Simulation summary

Sn3Cu7 [C2/m] by MACE-MPA-0 (machine-learned potential) => energy of formation 0.07 eV/atom
La2Zn3Ag5 [C2] by r²SCAN => volume 21.4 Å³/atom
PdIn2F5 [P4/mmm], -1% biaxial strain in the (001) plane by PBEsol+DMFT => largest lasting moment of a d shell in the paramagnet 1.663 μB, largest instantaneous moment of a d shell 1.744 μB
TaW3Mo4Ru4Pt4 [Immm] by r²SCAN => longest distance from W to its first shell of neighbours 2.774 Å
Hf5Sb4 [P6_3/mcm] by HSE06 => density of states within about 0.4 eV of the Fermi level 0.467 states/eV per atom, shear modulus (Hill average) 51.02 GPa, Young's modulus (Hill average) 134.0 GPa, elastic constant C11 185.6 GPa, elastic constant C12 105.4 GPa, elastic constant C13 67.87 GPa
ScMn2B6 [Immm], spins alternating (010) planes by PBEsol => density of states within about 0.4 eV of the Fermi level 0.401 states/eV per atom, largest spin moment on one atom 0.735 μB, energy relative to the ferromagnetic start -5.49 meV per Mn atom
Nb4B2GeSe [P-6m2] by MACE-MPA-0 (machine-learned potential) => volume 14.9 Å³/atom
WCoSb2 [P6_3/mmc] by SOGGA11 (remark: without LO-TO splitting) => top optical phonon 221 cm-1
ZnCd2PbSe4 [Cm], (010)-plane biaxial strain: +1.6% by HSE06 => calculated smallest direct gap 1.851 eV, energy relative to the unstrained cell 3.069 meV/atom, mean in-plane stress, positive in tension 1.031 GPa
lead(IV) fluoride [C2/c] by PET-MAD-S 1.6+D3(BJ) (machine-learned potential) => volume 12.3 Å³/atom; vs experimental value: PbF4 (I4/mmm): volume 14.48 Å³/atom (diffraction)
hcp elemental rhodium by SCAN+rVV10 (remark: doubtful) => mean Fermi velocity 4.061 10⁵ m/s
Rh5Hf [Cmmm], (001)-plane biaxial strain: -1% by r²SCAN => volume 14.5 Å³/atom
RhIrV2 [Cmmm], [100]–[001] shear strain: +3.6% by HSE06 => calculated band gap 0.00 eV
Al3N2As [Cmc2_1], (001)-plane biaxial strain: +0.75% by PET-OMAD-S (machine-learned potential) => volume 13.6 Å³/atom
Fe [Fm-3m], +1% uniaxial strain along [111] by rMS-RPBEl (remark: doubtful) => volume 12.0 Å³/atom; vs experimental value: unstrained Fe (Fm-3m): volume 11.58 Å³/atom (diffraction)
Au3Sr4Sb [I4/mmm], (001)-plane biaxial strain: +2%, cell clamped out of plane by HSE12s+SOC => calculated band gap 0.00 eV
Y2Pd3ZnSi4 [P-4m2], -2% biaxial strain in the (001) plane by r²SCAN+D3(BJ) (remark: doubtful) => energy relative to the unstrained cell 1.967 meV/atom
Hg7Se5Te2 [R3m] by PBEsol => volume 30.6 Å³/atom
Al5Co [P-3m1] by MS-PBEl => net moment 0.12 μB/atom
UPAs [P4/nmm] by PBEsol => volume 18.9 Å³/atom
NiCoHf2Si2Ge2 [P1], P1 ordering, 38% unlike pairs by PBEsol => volume 14.3 Å³/atom
InB3P4 [P3m1] by rev-vdW-DF2 => volume 14.9 Å³/atom
RhZrHf4 [P4/mmm] by r²SCAN-L => reflectance at 589 nm 53.16 %, refractive index at 589 nm 3.195, extinction coefficient at 589 nm 3.113, refractive index at 193 nm 1.306, extinction coefficient at 193 nm 2.245
carbon dioxide [Cmce] by BEEF-vdW => bulk modulus 10 GPa; vs experimental value: CO2 (Pa-3): bulk modulus 6.35 GPa (150 K, adiabatic)
Bi2GaIn [P-4m2] by LDA => density of states within about 0.2 eV of the Fermi level 0.101 states/eV per atom, shear modulus (Hill average) 19.02 GPa, Young's modulus (Hill average) 49.69 GPa, elastic constant C11 70.31 GPa, elastic constant C12 23.40 GPa, elastic constant C13 33.99 GPa
V2ZnMg3O8 [R-3m], uniaxially strained by +1.2% along [0001] by PBEsol => net moment 0.14 μB/atom
WTiZr2Si4 [Pm], (001)-plane biaxial strain: +1.5% by rev-vdW-DF2 => density of states within about 0.2 eV of the Fermi level 0.567 states/eV per atom
Pt2Se3 [R-3m], (0001)-plane biaxial strain: -3% by GFN1-xTB (tight binding) => calculated band gap 0.00 eV
RhCaO6Br [P312] by r²SCAN (remark: doubtful: two programs disagree under PBEsol) => energy of formation -0.95 eV/atom
AgEuTeF [P4/nmm], uniaxial ε_[110] = +3%, ε_⊥ = 0 by MACE-MPA-0 (machine-learned potential) => energy relative to the unstrained cell 4.932 meV/atom, uniaxial stress, positive in tension 2.162 GPa
LaY5As6 [C2/m], +2% biaxial strain in the (010) plane by PBEsol => volume 25.2 Å³/atom
AgAuCaO2 [C2/c] by mBJ => mean electron mass 0.87 m_e